According to r2SCAN+rVV10, MoTi2SnS8 (P3m1) has a V/N of 20.2 Å^3/atom. At the PBEsol level, SbIn3S4Te2 (Cm) (ε_[001] = +0.8%, uniaxial) shows a V/N of 31.3 Å^3/atom. According to r2SCAN, Zr5Se4 (I4/m) (ε_[110] = +2%, uniaxial) has a V/N of 22.4 Å^3/atom. According to r2SCAN+rVV10, CrGaSe3 (P2_1/m) (ferromagnetic (010) sheets with alternating magnetization) has a V/N of 23.3 Å^3/atom. Experiment gives CrGaSe3 (Pnma) a volume of 23.41 Å³/atom (diffraction). At the r2SCAN level, CsCl-type PbTe shows a V/N of 31.7 Å^3/atom. In the lab, PbTe (Fm-3m) shows a volume of 33.73 Å³/atom (diffraction). At the HSE06 level, Sr2Mg2ZnHg3Si4 (Cm) shows a V/N of 22.1 Å^3/atom. According to r2SCAN, HfV2Ta6C6 (Immm) (biaxial ε∥ = -3.6%, (010) plane) has a V/N of 12.1 Å^3/atom. According to r2SCAN+D3(BJ), SnSTe (P3m1) (remark: doubtful) has a V/N of 27.5 Å^3/atom. At the PBEsol level, Rb3KCu2Sb2 (Pm) shows a V/N of 34.0 Å^3/atom. According to r2SCAN, Mg3CdHf4Au6 (Pm) has a V/N of 20.1 Å^3/atom. According to PBEsol, WRu (P4/nmm) has a V/N of 14.6 Å^3/atom. At the MACE-MPA-0 (machine-learned potential) level, HfTiZr2O2 (Cm) shows a V/N of 15.0 Å^3/atom.